DFT results

| compound | space group | case | functional | remark | result | experiment |
|---|---|---|---|---|---|---|
| famatinite Ga<sub>0.75</sub>Al<sub>0.25</sub>As | - | - | HSE06@PBE | - | computed minimum direct band gap 1.490 eV | Ga0.75Al0.25As (alloy, F-43m): band gap = 1.81 eV (film, 300 K, direct, reflectivity) |
| Sc<sub>2</sub>Ag<sub>2</sub>Sn | P4/mbm | - | r²SCAN | - | mean atomic volume 20.6 Å^3/atom | - |
| AgCuNiAl | F-43m | - | PET-OMat-S (machine-learned potential) | - | formation energy -0.13 eV per atom | - |
| ordered GaAs<sub>0.5</sub>Sb<sub>0.5</sub> | P3m1 | - | LDA | - | mean atomic volume 25.3 Å^3/atom | - |
| NaLi2F3 | Immm | at 3 GPa | GGA-PBEsol | - | a-axis lattice constant 2.904 Å; b 4.283 Å; length of lattice vector c 8.870 Å; ρ 2.826 g/cc; average nearest-neighbour interatomic distance 1.993 Å; minimum distance from Na to its nearest neighbors 2.142 Å | - |
| SnSSe | - | sheet | HSE | - | computed minimum direct band gap 1.911 eV | - |
| In4SeS3 | Pm | +3.6% shear strain between [001] and [010] | WC | - | hole eff. mass (directional harmonic avg.) 0.304 m0 | - |
| ordered GaTe<sub>0.6</sub>S<sub>0.4</sub> | I4/mmm | pressure: 4 GPa | r2SCAN+D4 | - | computed band-gap energy 0.00 eV | - |
| Pd<sub>3</sub>Nb<sub>2</sub>Se<sub>8</sub> | Pbam | -3.6% (010) biaxial strain | PBE0 | - | computed minimum direct band gap 1.380 eV | - |
| LiGaNCl | R3m | using the LiInNCl cell parameters | HSE06@PBE | - | computed band-gap energy 1.66 eV | - |
| ZnNi<sub>3</sub>O<sub>4</sub> | R-3m | - | rigid-ion Morse (force field) | - | compression modulus 193 GPa | - |
| NiCuIn | P3m1 | - | SevenNet-0 (machine-learned potential) | - | mean atomic volume 14.6 Å^3/atom | - |
| NbHfPb2O6 | P4/mmm | biaxial ε∥ = +0.75%, (100) plane | GGA-PBE | - | strain energy 1.657 meV/atom; ⟨σ<sub>∥</sub>⟩ (tension positive) 2.468 GPa | - |
| CsReN2F2 | C2/c | -2% uniaxial strain along [100] | GGA-PBEsol | - | mean atomic volume 18.5 Å^3/atom | - |
| InGaS<sub>3</sub> | P6<sub>3</sub>/mmc | - | GGA-PBEsol | - | mean atomic volume 21.1 Å^3/atom | - |
| ordered MgSe<sub>0.4</sub>Te<sub>0.6</sub> | C2/m | - | PBE0 | - | computed band-gap energy 2.16 eV | - |
| InAlPAs | R3m | -1% (10-10) biaxial strain | GGA-PBEsol | - | strain energy 2.020 meV/atom; ⟨σ<sub>∥</sub>⟩ (tension positive) -1.341 GPa | - |
| ordered GeS<sub>0.5</sub>Te<sub>0.5</sub> | Pm | - | CHGNet 0.3.0 (machine-learned potential) | - | lowest zone-centre optic mode frequency (negative when imaginary) -86.08 cm^-1 | - |
| HfSi3O8 | C2/m | - | HSE06@PBE | - | computed band-gap energy 5.45 eV | - |
| 2H-CuAlO<sub>2</sub> | P6<sub>3</sub>/mmc | under biaxial strain of -3.6% in the (0001) plane, other dimensions fixed | PET-OMat-S (machine-learned potential) | - | lowest zone-centre optic mode frequency (negative when imaginary) 67.41 cm^-1 | - |
| WMoSe2Te2 | P3m1 | +2% biaxial strain in the (0001) plane, other dimensions held | MS2 | - | CBM effective mass 0.83 m0 | - |
| La<sub>2</sub>RuGaO<sub>6</sub> | P4/mmm | - | GGA-PBE | - | near-Fermi-level density of states (DOS, window half-width ≈ 0.2 eV) 0.306 states/eV per atom; spin polarization near the Fermi level -25.27 %; maximum site-projected spin moment 0.497 μB | - |
| MoPd<sub>2</sub>NiGe<sub>2</sub> | P-4m2 | under biaxial strain of -2.4% in the (100) plane, other dimensions fixed | r²SCAN | - | computed band-gap energy 0.00 eV | - |
| ZrCo6Ge3Si3 | P-6m2 | +2.4% biaxial strain in the (0001) plane | GGA-PBEsol | - | strain energy 15.36 meV/atom; ⟨σ<sub>∥</sub>⟩ (tension positive) 8.061 GPa | - |
| GaAl<sub>2</sub>P<sub>3</sub> | C222 | -1% (010) biaxial strain | GGA-PBEsol | doubtful | CBM effective mass 0.34 m0 | - |
| ScYSi2O7 | C2 | on the lattice of ScInSi2O7 | SevenNet-l3i5 (machine-learned potential) | - | lowest zone-centre optic mode frequency (negative when imaginary) 119.9 cm^-1 | - |
| SrZn<sub>2</sub>Sb<sub>2</sub> | P-3m1 | - | PET-OMat-S (machine-learned potential) | - | mean atomic volume 28.0 Å^3/atom | volume = 27.06 Å³/atom (diffraction) |
| Ge3Si | P3m1 | -1.2% biaxial strain in the (0001) plane | MACE-MPA-0 (machine-learned potential) | - | mean atomic volume 22.3 Å^3/atom | - |
| cubic BaZrO3 | Pm-3m | +2.4% uniaxial strain along [111], other dimensions held | PET-OMAD-S (machine-learned potential) | - | strain energy 6.591 meV/atom; axial stress under uniaxial loading (tensile positive) 5.887 GPa | - |
| ordered SnS<sub>1.25</sub>Te<sub>0.75</sub> | Cm | +3% (100) biaxial strain | PBE+D3(BJ) | - | near-Fermi-level density of states (DOS, window half-width ≈ 0.4 eV) 0.240 states/eV per atom; strain energy 14.12 meV/atom; ⟨σ<sub>∥</sub>⟩ (tension positive) 2.761 GPa | - |
| Pd | Cmcm | - | GGA-PBE | doubtful: it includes the strain energy of another functional's geometry | ΔE vs. FCC 142.8 meV/atom | - |
| NaAuSe | P4/nmm | - | PET-OMat-S (machine-learned potential) | - | elastic tensor component C<sub>44</sub> 10.85 GPa; VRH Poisson's ratio 0.384; longitudinal sound speed in the polycrystalline material 2.548 km/s; polycrystalline shear wave velocity 1.105 km/s; θ<sub>D</sub> from elastic constants 132.5 K | - |